Simulation summary

Task: estimate the r2SCAN+SOC result for CaLiGa3 [I-4m2].
Answer: N(E) within ~0.2 eV of E_F 0.327 states/eV per atom

Task: estimate the PET-MAD-S 1.6 (machine-learned potential) result for monoclinic AgMo4Ru5 [C2/m].
Answer: lowest optical phonon frequency at Γ (imaginary shown as negative) 65.47 1/cm

Q: What does r²SCAN give for trigonal Co8MoTaW2 [P3m1]?
A: The Voigt–Reuss–Hill shear modulus is 144.4 GPa, the Young's modulus (Voigt–Reuss–Hill average) is 373.0 GPa, the elastic stiffness coefficient c11 is 527.4 GPa, the elastic stiffness coefficient c12 is 197.7 GPa, the elastic stiffness coefficient c13 is 177.6 GPa and the elastic stiffness coefficient c33 is 525.2 GPa.

Task: estimate the r²SCAN result for orthorhombic dicobalt carbide [Pnnm] (ε_[001] = +1.6%, uniaxial).
Answer: cell volume per atom 9 Å^3/atom
As measured, unstrained Co2C (Pnnm) has a volume of 9.38 Å³/atom (diffraction).